{"formula": "trigonal IrAgCoCu", "sg": "P3m1, #156", "xc": "SevenNet-l3i5 (machine-learned potential)", "Voigt–Reuss–Hill shear modulus [GPa]": 61.99, "E_Hill [GPa]": 166.3, "elastic stiffness constant C11 [GPa]": 309.1, "elastic stiffness constant C12 [GPa]": 174.8, "elastic stiffness constant C13 [GPa]": 91.31, "elastic stiffness constant C33 [GPa]": 265.8}
{"formula": "orthorhombic C5H5BrClN", "sg": "Pca21, #29", "xc": "r2SCAN+D3(BJ)", "remark": "without LO-TO splitting", "highest Γ-point phonon frequency [cm-1]": 3232}
{"formula": "monoclinic Ba2Pd2SeS3", "sg": "C2, #5", "xc": "DFT (PBEsol)", "ΔE relative to the Pm configuration [meV/atom]": -1.919}
{"formula": "monoclinic La4Y2Ge3Se3", "sg": "C2/m, #12", "xc": "r2SCAN+D3(BJ)+SOC", "DOS near EF (about ±0.4 eV) [states/eV per atom]": 0.313}
{"formula": "tetragonal LiCaBN2", "sg": "I-4m2, #119", "xc": "TASK", "remark": "doubtful", "harmonic mean of the directional hole effective masses [m_0]": 3.594}
{"formula": "orthorhombic PtPdGe2", "sg": "Pmn21, #31", "case": "biaxially strained by +0.75% in the (001) plane", "xc": "DFT (PBEsol)", "DOS near EF (about ±0.2 eV) [states/eV per atom]": 0.255, "strain energy Es [meV/atom]": 1.194, "avg. in-plane stress (+ = tension) [GPa]": 1.578}
{"formula": "tetragonal Ni3Au4", "sg": "I4/mmm, #139", "xc": "PET-OMat-S (machine-learned potential)", "remark": "without LO-TO splitting", "highest Γ-point phonon frequency [cm-1]": 230}
{"formula": "cubic UPdZn4", "sg": "F-43m, #216", "xc": "DFT (PBEsol)", "DOS near EF (about ±0.2 eV) [states/eV per atom]": 1.538, "spin polarization ratio near the Fermi energy [%]": 60.09, "highest spin moment of any atom [μB]": 2.498}
{"formula": "rhombohedral FeZnZr2O6", "sg": "R3, #146", "xc": "PET-OMat-S (machine-learned potential)", "softest optical mode frequency at q = 0 (negative if unstable) [cm-1]": 115.7}
{"formula": "monoclinic CrMoFe2As4", "sg": "Pm, #6", "xc": "HSE06 hybrid DFT", "calculated electronic band gap [eV]": 0.0}
{"formula": "tetragonal Pt5CuP", "sg": "P4/mmm, #123", "case": "biaxially strained by -1.5% in the (001) plane", "xc": "r2SCAN meta-GGA", "out-of-plane strain normal to (001) [%]": 1.674}
{"formula": "monoclinic NaOsOBr4", "sg": "C2/m, #12", "xc": "r2SCAN+D3(BJ)", "average Na-site bond length (8 nearest neighbors) [Å]": 3.127}
{"formula": "gray As", "sg": "R-3m, #166", "case": "biaxially strained by -1.2% in the (0001) plane", "xc": "PBEsol+D3(BJ)", "remark": "doubtful: it relaxed to a cell whose proportions differ from the given one's by over 8%", "volume per atom [Å3/atom]": 20, "experimental value": "unstrained As (R-3m): volume 21.53 Å³/atom (diffraction)"}
{"formula": "SnNi3S4", "sg": "P-43m", "xc": "r2SCAN meta-GGA", "softest optical mode frequency at q = 0 (negative if unstable) [cm-1]": 95.46}
{"formula": "orthorhombic Al2STe2", "sg": "Imm2, #44", "xc": "DFT-LDA", "electron effective mass m* [m_0]": 0.36}
{"formula": "monoclinic GaNbO4", "sg": "C2/m, #12", "case": "+0.75% [100] uniaxial strain", "xc": "r2SCAN meta-GGA", "electron effective mass m* [m_0]": 1.81}
{"formula": "Tl2MnSiS4", "sg": "I-42m", "xc": "r2SCAN+rVV10", "net magnetization [μ_B/atom]": 0.0}
{"formula": "rhombohedral Cr2Rh2C", "sg": "R-3m, #166", "xc": "DFT (PBEsol)", "volume per atom [Å3/atom]": 11}
{"formula": "monoclinic W2MoCo2Ni7", "sg": "C2/m, #12", "case": "biaxially strained by -3% in the (010) plane", "xc": "CHGNet 0.3.0 (machine-learned potential)", "volume per atom [Å3/atom]": 12}
{"formula": "monoclinic C22F14", "sg": "P21/c, #14", "xc": "DFT-LDA", "electron effective mass m* [m_0]": 3.43}
{"formula": "orthorhombic SbGaO3", "sg": "Pnma, #62", "case": "cell parameters taken from SbInO3", "xc": "DFT (PBEsol)", "calculated minimum direct band gap [eV]": 2.192}
{"formula": "tetragonal Au2In4Sn", "sg": "I4mm, #107", "xc": "r2SCAN meta-GGA", "calculated electronic band gap [eV]": 0.0}
{"formula": "IrB", "sg": "Cmcm", "case": "-1.5% biaxial strain in the (010) plane", "xc": "rev-vdW-DF2", "calculated electronic band gap [eV]": 0.0}
{"formula": "Ag2CO3", "sg": "P21/m", "case": "+2% uniaxial strain along [001]", "xc": "GW (G0W0 from HSE06)", "calculated minimum direct band gap [eV]": 3.611}